DFT results

When monoclinic MnNi$_{2}$SnS$_{6}$ (manganese nickel tin sulfide) in Cm (-1.5% biaxial strain in the (001) plane) is calculated with rev-vdW-DF2, the atomic volume is 16.7 Å^3/atom.
When C54 TiSi$_{2}$ in Fddd (-1% uniaxial strain along [001]) is calculated with PET-OMat-S (machine-learned potential), the atomic volume is 14.1 Å^3/atom. In experiments on unstrained TiSi2 (Fddd), the volume is 14.14 Å³/atom (diffraction).
We ran PBE+D3(BJ) on tetragonal BiOCl in P4/nmm and found that its atomic volume is 18.6 Å^3/atom. When BiOCl (P4/nmm) is measured, the volume is 18.59 Å³/atom (diffraction).
We ran LDA on PtAs2 in C2/c and found that its atomic volume is 19.2 Å^3/atom. Measurements on PtAs2 (Pa-3) find a volume of 17.70 Å³/atom (diffraction).
We ran MACE-MPA-0 (machine-learned potential) on cubic YScO$_{3}$ (yttrium scandium oxide) in Pm$\bar{3}$m and found that its atomic volume is 13.0 Å^3/atom.
We ran PET-OMAD-S (machine-learned potential) on orthorhombic ordered Ge$_{0.125}$Si$_{0.875}$ in Cmm2 and found that its atomic volume is 21.4 Å^3/atom.
When monoclinic C$_{5}$Si$_{11}$ in Pm is calculated with PET-MAD-S 1.6 (machine-learned potential), the atomic volume is 14.3 Å^3/atom.
We ran GGA-PBEsol on rhombohedral LaFeO$_{3}$ (lanthanum iron oxide) in R$\bar{3}$c and found that its atomic volume is 11.2 Å^3/atom. In experiments on LaFeO3 (Pnma), the volume is 12.14 Å³/atom (275 K, diffraction).
We ran AM05 on orthorhombic ordered Sn$_{0.25}$Ge$_{0.25}$Si$_{0.5}$O$_{2}$ in Imm2 (+1.5% uniaxial strain along [010]) and found that its atomic volume is 9.5 Å^3/atom.
When orthorhombic Ag-Cu-Sn compound Ag$_{5}$CuSn$_{2}$ in Immm (+1.6% biaxial strain in the (010) plane) is calculated with GGA-PBE, the atomic volume is 20.4 Å^3/atom.
We ran MACE-MPA-0 (machine-learned potential) on tetragonal Mn-Fe-Pt-Ni compound MnFePtNi$_{5}$ in P4/mmm (-1.5% biaxial strain in the (100) plane) and found that its atomic volume is 11.8 Å^3/atom.
When monoclinic Ir-Ni-Cu-Al compound IrNi$_{2}$Cu$_{2}$Al$_{5}$ in Cm (+1% biaxial strain in the (001) plane) is calculated with PET-OMat-S (machine-learned potential), the atomic volume is 14.0 Å^3/atom.
When trigonal Pt-Ru compound PtRu$_{2}$ in P$\bar{3}$m1 is calculated with GGA-PBE, the atomic volume is 14.5 Å^3/atom.
When cubic ThAs (thorium arsenide) in Pm$\bar{3}$m is calculated with PET-OMat-S (machine-learned potential), the atomic volume is 24.5 Å^3/atom. In experiments on ThAs (Fm-3m), the volume is 26.62 Å³/atom (diffraction).
When triclinic SiO$_{2}$ in P1 is calculated with BKS (force field), the atomic volume is 17.6 Å^3/atom. Experimentally, it has a volume of 14.74 Å³/atom (diffraction).
When HgMn3Te4 in P-3m1 is calculated with GGA-PBE, the atomic volume is 26.3 Å^3/atom.